With DFT-HSE06, we obtain for YHBrCl (space group P-6m2) a calculated band gap of 4.89 eV.

Calculations on LaMgRhGe2 (space group I-4m2) with DFT-HSE06 yield a calculated band gap of 0.00 eV.

With r2SCAN+U, we obtain for Ni2CoV3(PO4)6 (space group P1) a calculated band gap of 0.58 eV.

Calculations on monoclinic Cl8 Mg3 Rb2 (space group #12) with DFT-HSE06 yield a calculated band gap of 6.25 eV.

With r2SCAN+U, we obtain for orthorhombic Cr1 H1 O8 Se3 (space group #62) a calculated band gap of 3.29 eV.

Calculations on K2PrErS4 (space group P2/m) with DFT-HSE06 (remark: 4f levels left out) yield a calculated band gap of 3.11 eV.

Calculations on monoclinic Mg2 Rh1 Sn2 (space group #12) with DFT-r2SCAN yield a calculated band gap of 0.00 eV.

With DFT-HSE06, we obtain for monoclinic lithium manganese sulfate a calculated band gap of 6.37 eV.

Calculations on monoclinic Br4 Cs1 K1 Mg1 (space group #11) with DFT-HSE06 yield a calculated band gap of 5.40 eV.

With r2SCAN+rVV10, we obtain for hexagonal ordered EuI₀.₅Br₁.₅ (space group #186) a calculated band gap of 1.08 eV.

Calculations on post-perovskite magnesium metagermanate with DFT-HSE06 yield a calculated band gap of 4.73 eV. In the lab, MgGeO3 (Pbca) shows an optical gap of 5.68 eV (polycrystal, 295 K, diffuse reflectance).

Calculations on C4H11N2O6P (space group P21) with DFT-HSE06 yield a calculated band gap of 6.56 eV.

Calculations on rhombohedral K3 O6 Rh2 (space group #148) with DFT-HSE06 yield a calculated band gap of 0.87 eV.

Calculations on cubic Ba4 Ge1 P4 (space group #218) with r2SCAN+rVV10 yield a calculated band gap of 1.24 eV.

With DFT-HSE06, we obtain for Bi2Sn6Se9 (space group Cmcm) a calculated band gap of 0.35 eV.

With DFT-HSE06, we obtain for monoclinic C₈H₄N₂S₂ (space group #14) a calculated band gap of 3.72 eV.

With DFT-HSE06, we obtain for C3H9ClN4O7 (space group P-1) a calculated band gap of 3.86 eV.

With DFT-HSE06, we obtain for tetragonal As2 Au1 Ge1 (space group #122) a calculated band gap of 0.00 eV.

Calculations on orthorhombic rubidium metaphosphate (space group #62) with DFT-HSE06 yield a calculated band gap of 6.70 eV.

With DFT-HSE06, we obtain for trigonal Br6 Ce1 Na1 Sr1 (space group #163) a calculated band gap of 4.82 eV.

With DFT-HSE06, we obtain for Na2AgCuBr6 (space group P1) a calculated band gap of 0.39 eV.

With DFT-HSE06, we obtain for trigonal Bi1 La3 Te2 (space group #164) a calculated band gap of 0.00 eV.

With DFT-HSE06, we obtain for Ba8RhP3Br4 (space group R-3m) a calculated band gap of 1.91 eV.

With DFT-HSE06, we obtain for hexagonal B1 F1 O3 Pb2 (space group #176) a calculated band gap of 4.43 eV.

Calculations on orthorhombic Cu1 Pb2 S5 U1 (space group #36) with DFT-r2SCAN yield a calculated band gap of 0.44 eV.

Calculations on monoclinic Ac1 Cl1 S1 (space group #14) with DFT-HSE06 yield a calculated band gap of 4.39 eV.

With DFT-r2SCAN, we obtain for rhombohedral Ag1 Pt2 Si4 (space group #166) a calculated band gap of 0.00 eV.

Calculations on hexagonal Ba3 Fe2 O9 W1 (space group #186) with DFT-HSE06 yield a calculated band gap of 3.58 eV.

Calculations on trigonal Cl9 Cs2 Rb1 Sb2 (space group #164) with r2SCAN+rVV10 yield a calculated band gap of 2.45 eV.

With DFT-HSE06, we obtain for trigonal Cl6 Cs1 Li1 Se1 (space group #149) a calculated band gap of 3.90 eV.

Calculations on YWN3 (space group Pmc21) with DFT-r2SCAN yield a calculated band gap of 1.92 eV.

With DFT-HSE06, we obtain for tetragonal Ir1 Os1 P2 Rb1 (space group #119) a calculated band gap of 0.00 eV.